First-principles data

fcc Tc by r²SCAN -> bulk modulus 322 GPa [lab value: Tc (hcp, P63/mmc): bulk modulus 281 GPa (polycrystal, 298 K)]
ZnGeTi<sub>2</sub>O<sub>6</sub> (R3), -3% (0001) biaxial strain by PBEsol -> calculated smallest direct gap 1.519 eV
tetragonal PbTiO<sub>3</sub>, -1.6% (110) biaxial strain by PBEsol (remark: doubtful) -> mean electron mass 0.75 electron masses
HgAs<sub>2</sub>O<sub>6</sub> (P-31m), +2.25% (0001) biaxial strain by PET-OMat-S (machine-learned potential) (remark: without LO-TO splitting) -> top optical phonon 675 cm⁻¹
L12 Fe<sub>3</sub>Au by PBE -> energy of formation 0.2 eV per atom
trigonal Te by r²SCAN+D3(BJ) -> volume 34 Å³ per atom [lab value: volume 33.94 Å³/atom (diffraction)]
CaSi<sub>2</sub> (I4<sub>1</sub>/amd) by PBEsol -> resistivity times mean free path, ρλ (along c) 30.52 10⁻¹⁶ Ω m², energy relative to the R-3m (form 1) structure -7.42 meV/atom
Sr<sub>2</sub>NBr (R-3m) by PBEsol -> density 4.680 g/cm³, mean distance to the nearest neighbour 2.764 Å, lattice constant a 3.893 Å, lattice constant c 21.83 Å, mean distance from the Sr site to its 3 nearest neighbours 2.612 Å [lab value: a = 3.932, c = 21.838 Å (diffraction)]
GeS2 (Ibam), -2.4% biaxial strain in the (001) plane by r²SCAN+D3(BJ) -> volume 25 Å³ per atom [lab value: unstrained GeS2 (I-42d): volume 22.88 Å³/atom (diffraction)]
ordered Ta<sub>0.2</sub>Nb<sub>0.8</sub>C (R-3m), 12 GPa by PBE -> lattice constant a 3.131 Å, lattice constant c 38.34 Å, density 9.373 g/cm³, mean distance to the nearest neighbour 2.211 Å, mean distance from the C site to its 6 nearest neighbours 2.214 Å
AlB<sub>3</sub>N<sub>4</sub> (Imm2) by LDA -> calculated smallest direct gap 2.731 eV
behierite (BTaO<sub>4</sub>) by PBEsol -> lattice constant a 6.219 Å, lattice constant c 5.480 Å, density 8.016 g/cm³, mean distance to the nearest neighbour 1.565 Å [lab value: a = 6.213, c = 5.486 Å (zircon type), density 7.86 g/cm³ (behierite)]
HfSSe (P3m1), uniaxial strain ∥ [11-20]: +2% by GW (G₀W₀@PBE) -> calculated band gap 1.3 eV
B2 RbI, -1% (001) biaxial strain by PBEsol (remark: without LO-TO splitting) -> top optical phonon 66 cm⁻¹ [lab value: RbI (Fm-3m): highest zone-centre phonon 76 cm⁻¹ (film, far-infrared transmission)]
In<sub>5</sub>GaN<sub>6</sub> (P3m1), -1.5% (0001) biaxial strain by PBEsol -> lattice constant a 3.427 Å, lattice constant c 17.14 Å, density 6.932 g/cm³, mean distance to the nearest neighbour 2.087 Å, shortest distance from N to its first shell of neighbours 1.926 Å, longest distance from N to its first shell of neighbours 2.174 Å
α-Ti (P63/mmc) by PBE -> volume 17 Å³ per atom [lab value: volume 17.64 Å³/atom (diffraction)]
HfPtS4 (P2/m), +2% uniaxial strain along [100], other dimensions held by MACE-MPA-0+D3(BJ) (machine-learned potential) -> energy relative to the unstrained cell 1.504 meV/atom, uniaxial stress, positive in tension 1.149 GPa
BaNiF<sub>4</sub> (Cmc2<sub>1</sub>), uniaxial strain ∥ [100]: -0.75% by PBEsol -> lattice constant a 4.105 Å, lattice constant b 14.39 Å, lattice constant c 5.788 Å, density 5.284 g/cm³, mean distance to the nearest neighbour 2.079 Å, shortest distance from Ba to its first shell of neighbours 2.597 Å [lab value: BaNiF4 (Cmc21): a = 4.159, b = 14.492, c = 5.808 Å (296 K, diffraction, on the paper's own axes)]
CdMnSe2 (C2/m) by PET-OMat-S (machine-learned potential) -> volume 22 Å³ per atom
ZrSb<sub>2</sub> (Fddd), -1.5% (100) biaxial strain by MACE-MPA-0 (machine-learned potential) -> volume 23 Å³ per atom [lab value: unstrained ZrSb2 (Pnnm): volume 24.13 Å³/atom (diffraction)]
ZrSe<sub>2</sub> (P-3m1), uniaxial strain ∥ [11-20]: -1.5% by GFN1-xTB (tight binding) (remark: doubtful: it relaxed to a cell whose proportions differ from the given one's by over 8%) -> lowest optical phonon at the zone centre (negative if imaginary) 127.4 cm⁻¹
In (I4<sub>1</sub>/amd) by PBEsol (remark: doubtful) -> volume 27 Å³ per atom [lab value: In (I4/mmm): volume 26.14 Å³/atom (diffraction)]
Sr<sub>2</sub>RuNbO<sub>6</sub> (P4/mmm) by SevenNet-0 (machine-learned potential) -> volume 13 Å³ per atom
Mn<sub>2</sub>TlS<sub>2</sub> (I4/mmm) by PET-OMat-S (machine-learned potential) (remark: doubtful: it relaxed to a cell whose proportions differ from the given one's by over 8%; without LO-TO splitting) -> top optical phonon 363 cm⁻¹